Computed values

GGA-PBEsol predicts that the (11-20) face of hafnium tantalum carbide HfTaC2 in R-3m, no. 166 (8.0 Å film) has an average nearest-neighbor distance of 2.159 Å, a separation of the film's two opposite outermost atomic planes of 6.312 Å and a minimum nearest-neighbour distance of 2.068 Å.
rev-vdW-DF2 predicts that the (110) surface of ScAlN2 in P4/mmm (6.5 Å film) has an IP of 3.9 eV.
GGA-PBE gives the potassium rubidium nickel oxide K3RbNi2O4 in Amm2, no. 38 (remark: doubtful) an electron effective mass m* of 7.67 m₀.
WC gives an As atom occupying a S lattice site (site 3 of 4) in zinc aluminum sulfide Zn3Al2S6 in R3, no. 146 (1 in 18) (remark: doubtful: it includes the strain energy of another functional's geometry) a ΔE_sub of 2.6 eV.
GGA-PBE predicts that a Zn atom occupying a Ga lattice site in tetragonal AgGaS2 (1 in 8) has a ΔE_sub of 0.8 eV.
GGA-PBE predicts that the (010) face of cadmium copper germanide CdCuGe in Ima2, no. 46 (6.3 Å film) (remark: doubtful: it includes the strain energy of another functional's geometry) has a surface formation energy of 0.6 J m⁻².
r²SCAN gives a neutral C-site vacancy in titanium molybdenum carbide TiMoC2 in R-3m, no. 166 (28-atom cell, from the pure elements) a ΔE_f of -0.1 eV.
GGA-PBE predicts that the (100) surface of CoCu2 in C2/m (18.4 Å film) (remark: doubtful: it includes the strain energy of another functional's geometry) has a surface formation energy of 1.8 J m⁻².
r²SCAN gives Pb substituting for Cu in CuAgGa2Se4 in I-4 (1 in 4) a cell length a of 5.913 Å, a cell parameter along the c axis of 11.26 Å, a mean distance between the dopant and its 4 nearest neighbours of 2.893 Å and a change in cell volume per atom of 5.448 %.
r²SCAN gives the aluminum tantalum vanadium oxide Al2TaVO8 in I-4, no. 82 (remark: doubtful) an electron effective mass m* of 7.08 m₀.
r²SCAN gives the (11-20) face of Y2C electride (8.9 Å film) a surface formation energy of 1.4 J m⁻².
rev-vdW-DF2 predicts that a neutral S-site vacancy in WMoS2Te2 in P-6m2, no. 187 (24-atom cell) has an average displacement of first-nearest-neighbor atoms away from the defect site of 0.029 Å and a largest atomic shift in the host crystal of 0.091 Å.
optB88-vdW gives W2MoGe2Si4 in Fmm2 an electronic density of states near the Fermi level (within about 0.4 eV) of 0.168 states/eV per atom.
MACE-MPA-0 (machine-learned potential) predicts that a Ge atom occupying a C lattice site (next to 6 Ta) in tantalum titanium carbide Ta2TiC3 in P-3m1, no. 164 (1 in 12) has a ΔE_sub of 4.1 eV.
GGA-PBEsol predicts that a sheet of hafnium tin telluride HfSnTe4 has an electronic density of states near the Fermi level (within about 0.4 eV) of 0.383 states/eV per atom.
r²SCAN gives a (111) film of Ti-Co compound TiCo3 (about 8 Å thick, with Pt for the outermost Co) a total magnetic moment per atom of 0.4 μ_B/atom.
r²SCAN predicts that a sheet of 1T-TiSe2 in P-3m1 (1 layer) has a workfunction of 5.4 eV.
r2SCAN+rVV10 predicts that ScVS2Se2 in P3m1, no. 156 has an electronic density of states near the Fermi level (within about 0.4 eV) of 0.319 states/eV per atom, a spin polarization near the Fermi level of 11.80 % and a largest local magnetic moment (spin contribution) of 0.939 μ_B.
GGA-PBE predicts that a neutral Ga vacancy in GaAlNAs in R3m (28-atom cell) has an electronic density of states near the Fermi level (within about 0.4 eV) of 0.125 states/eV per atom.
PBEsol0 gives the sodium lead oxide Na2PbO2 in P212121, no. 19 a calculated widest band gap in the vicinity of the Fermi level of 3.805 eV and a calculated E_LUMO − E_HOMO of 3.805 eV.
GGA-PBEsol predicts that a Se atom occupying a S lattice site (next to 1 Cd and 3 Zn) in cadmium zinc sulfide CdZnS2 in P3m1, no. 156 (1 in 18) has a ΔE_sub of 0.2 eV.
LDA gives a (10-10) film of Pd (about 9 Å thick, with Co for the outermost Pd) an electronic density of states near the Fermi level (within about 0.2 eV) of 1.679 states/eV per atom, a spin polarization near the Fermi level of -76.64 % and a largest local magnetic moment (spin contribution) of 1.941 μ_B.
SCAN predicts that the tungsten hafnium molybdenum selenide WHf2MoSe8 in Pmm2, no. 25 (remark: doubtful: it includes the strain energy of another functional's geometry) has a WMo3Se8–WHf3Se8 mixing energy (Pmm2 endmembers as reference) of 62.26 meV atom⁻¹.
PBE+D3(BJ) gives BiSbSTe2 in R3m, no. 160 a cell volume per atom of 30 A^3/atom.
GGA-PBEsol predicts that a neutral Ga-site vacancy (site 3 of 6) in Ga6P5As in Cm, no. 8 (36-atom cell) (remark: doubtful: the moment doesn't fit the electron count, so bands are partly filled on this k-mesh) has a net spin magnetisation per cell of 0.509 μ_B and a largest local magnetic moment (spin contribution) of 0.051 μ_B.
When GeSe (orthorhombic (GeS-type, Pnma)) is measured, the ionisation energy is 5.47 eV (photoemission). HSE06@PBE predicts that a sheet of alpha-GeSe (3 layers) has an IP of 4.8 eV.
GGA-PBE gives a sheet of HfSSe in P3m1, no. 156 (1 layer) a calculated minimum direct energy gap of 1.680 eV.
GGA-PBEsol predicts that the (100) face of Mg3F2Br4 in I4/mmm, no. 139 (7.7 Å film) has a calculated energy band gap of 3.9 eV.
AM05 gives the (100) face of yttrium ruthenium phosphide YRu2P2 in I4/mmm, no. 139 (8.0 Å film) an electronic density of states near the Fermi level (within about 0.2 eV) of 0.558 states/eV per atom.
r²SCAN gives the (010) face of Au-Cu-Sn compound AuCuSn8 in C222, no. 21 (11.6 Å film) (remark: doubtful: it includes the strain energy of another functional's geometry) a surface formation energy of 0.4 J m⁻².
LDA gives the (11-20) face of TiSi3C4 in P3m1, no. 156 (7.8 Å film) (remark: doubtful: it includes the strain energy of another functional's geometry) a surface formation energy of 2.5 J m⁻².
r2SCAN+D3(BJ) gives a neutral W-site vacancy in WMoSSe3 in P3m1, no. 156 (24-atom cell, from the pure elements) a ΔE_f of 5.0 eV.